| Crystal | Space group | System | Functional | Result | observed |
|---|---|---|---|---|---|
| α-ZnP2 | P43212 | - | HSE06 | theoretical band gap 2.19 eV | band gap 2.1 eV (single crystal, indirect gap) |
| Pd2SnBi | Pmmn | (101) surface | r2SCAN+rVV10 | work function 4.46 eV | - |
| monoclinic CdP<sub>4</sub> | P2<sub>1</sub>/c | - | HSE06 with spin-orbit coupling where it matters, averaged at 300 K, over all directions | mean hole mass in HSE06 0.26 mₑ | - |
| monoclinic Zr<sub>8</sub>C<sub>3</sub>N<sub>2</sub> | C2/m | native N interstitial (N<sub>i</sub>) | r²SCAN | binding energy of one added N atom 4.23 eV; volume that one added N atom takes up -3.4 Å³; change of the cell's net moment with one N atom added 0.00 μB | - |
| AgCrSe2 | R3m | - | HSE06 | theoretical least direct gap 1.93 eV | AgCrSe2 (R3m): smallest direct gap 0.84 eV (film, 100 nm, optical absorption edge) |
| cotunnite HfO2 | Pnma | bands: hse06, direction: fastest, kelvin: 300, field: 100, length: 50 | ensemble Monte Carlo (on r2SCAN's valleys corrected by HSE06) | mean velocity of electrons over their first 50 nm at 100 kV/cm 0.52 10⁷ cm/s; electron mobility along the field by Monte Carlo 75 cm²/(V s) | - |
| tetragonal Sr<sub>4</sub>Ca<sub>11</sub>VO<sub>16</sub> | I4/mmm | - | r²SCAN | volume 14.4 Å³/atom | - |
| monoclinic Y<sub>5</sub>Te<sub>7</sub> | C2/m | - | r2SCAN+rVV10 | volume 33.3 Å³/atom | - |
| (110)-oriented cubic AlSb surface | F-43m | - | HSE06, as a correction to r2SCAN+rVV10 | ionisation energy by HSE06 5.21 eV; electron affinity by HSE06 3.45 eV | ionisation energy 5.22 eV (single crystal, (110) face, 2e+17 carriers per cm³, 300 K, p-type, photoemission threshold), electron affinity 3.6 eV ((110) face, photoelectric threshold minus the band gap) |
| monoclinic Y<sub>2</sub>Ir<sub>2</sub>Ge | C2/c | - | r²SCAN | energy of formation -0.95 eV/atom | - |
| orthorhombic La(CN<sub>2</sub>)F | Cmcm | - | r²SCAN | net moment 0.00 μB/atom | - |
| orthorhombic LiCo<sub>2</sub>Ni<sub>5</sub> | Fmm2 | neutral vacancy on the Ni sublattice (V<sub>Ni</sub>) | r²SCAN | change of the net moment by a vacancy -0.63 μB | - |
| tetragonal CaSiP<sub>2</sub> | P4<sub>1</sub>2<sub>1</sub>2 | - | HSE06 | theoretical band gap 1.72 eV | - |
| triclinic Na<sub>3</sub>Mg<sub>4</sub>InSi<sub>8</sub>O<sub>22</sub>F<sub>2</sub> | P1 | - | r²SCAN | net moment 0.00 μB/atom | - |
| (112)-oriented monoclinic Ca<sub>3</sub>Pd<sub>7</sub>Si<sub>4</sub> surface | C2/m | - | r²SCAN | surface energy 1.09 J/m2 | - |
| orthorhombic ErAlGeO<sub>5</sub> | Pbam | - | HSE06 | energy of formation -2.88 eV/atom | - |